{"compound": "Ti2FeIr2PdAl2", "space_group": "P-4m2, #115", "system": "-2% isotropic strain within the (001) plane", "method": "AM05", "magnetic moment [Bohr magnetons per atom]": 0.06}
{"compound": "TaFeRh2", "space_group": "P4/mmm, #123", "system": "in the TaRuRh2 lattice", "method": "LDA", "magnetic moment [Bohr magnetons per atom]": 0.36}
{"compound": "ZrScRu2Co4C2", "space_group": "I4/mmm, #139", "method": "MS0", "magnetic moment [Bohr magnetons per atom]": 0.31}
{"compound": "W3Fe", "space_group": "R-3m, #166", "method": "SOGGA", "magnetic moment [Bohr magnetons per atom]": 0.00}
{"compound": "B19 TiAu", "space_group": "Pmma, #51", "system": "-2% isotropic strain within the (100) plane", "method": "TPSS", "magnetic moment [Bohr magnetons per atom]": 0.47}
{"compound": "Y2FeZnO6", "space_group": "R-3, #148", "system": "in the La2FeZnO6 lattice", "method": "PBEsol", "magnetic moment [Bohr magnetons per atom]": 0.20}
{"compound": "CoV2O6", "space_group": "C2/m, #12", "method": "TPSSh", "magnetic moment [Bohr magnetons per atom]": 0.33, "experiment": "saturation moment per atom = 0.5 μB (powder, in a saturating field, 2 K, SQUID-VSM)"}
{"compound": "Rh2Cu3", "space_group": "I4/mmm, #139", "method": "rev-vdW-DF2+SOC", "remark": "doubtful", "magnetic moment [Bohr magnetons per atom]": 0.17}
{"compound": "WVS3Se", "space_group": "P3m1", "method": "LDA", "magnetic moment [Bohr magnetons per atom]": 0.00}
{"compound": "MgTiPt2", "space_group": "P4/mmm, #123", "method": "HISS", "magnetic moment [Bohr magnetons per atom]": 0.24}
{"compound": "VMo3Ru4", "space_group": "P-6m2, #187", "method": "OFR2", "magnetic moment [Bohr magnetons per atom]": 0.13}
{"compound": "1T-Li2NiO2", "method": "PBEsol", "magnetic moment [Bohr magnetons per atom]": 0.40}
{"compound": "ErCoZn", "space_group": "Imma, #74", "method": "HSE06", "magnetic moment [Bohr magnetons per atom]": 1.61}
{"compound": "Co7Al", "space_group": "Fm-3m", "system": "+1.5% uniaxial strain along [001]", "method": "r2SCAN", "magnetic moment [Bohr magnetons per atom]": 1.46}
{"compound": "K2InCoO4", "space_group": "Cm, #8", "method": "HSE06", "magnetic moment [Bohr magnetons per atom]": 0.00}
{"compound": "FeRhNi4", "space_group": "Amm2, #38", "method": "PBEsol", "magnetic moment [Bohr magnetons per atom]": 1.04}
{"compound": "ordered Fe2As0.5P0.5", "space_group": "Imma, #74", "method": "rev-vdW-DF2", "remark": "not the ground state", "magnetic moment [Bohr magnetons per atom]": 0.92}
{"compound": "KCoO2", "space_group": "P4/nmm, #129", "method": "rev-vdW-DF2+U", "remark": "not the ground state", "magnetic moment [Bohr magnetons per atom]": 1.00}
{"compound": "Mn3N", "space_group": "P6322", "method": "PBEsol+SOC", "remark": "not the ground state", "magnetic moment [Bohr magnetons per atom]": 0.63}
{"compound": "FeNi4", "space_group": "Immm", "system": "+3% biaxial strain in the (100) plane, other dimensions held", "method": "AM05", "magnetic moment [Bohr magnetons per atom]": 1.05, "experiment": "unstrained Ni0.8Fe0.2 (alloy, Fm-3m): saturation moment per atom = 1 μB"}
{"compound": "CrRu2", "space_group": "Cmmm, #65", "system": "in the CrAu2 lattice", "method": "r2SCAN", "magnetic moment [Bohr magnetons per atom]": 0.00}
{"compound": "MgMnSi", "space_group": "P4/nmm, #129", "method": "HSE06", "magnetic moment [Bohr magnetons per atom]": 1.35}
{"compound": "Fe2AlGe", "space_group": "Fm-3m", "method": "PBEsol+SOC", "magnetic moment [Bohr magnetons per atom]": 0.06}
{"compound": "D019 Fe3Sn", "space_group": "P63/mmc, #194", "system": "-2.4% isotropic strain within the (0001) plane", "method": "r2SCAN", "magnetic moment [Bohr magnetons per atom]": 1.96, "experiment": "unstrained Fe3Sn (P63/mmc): saturation moment per atom = 1.7 μB (single crystal, 2 K, SQUID magnetometry)"}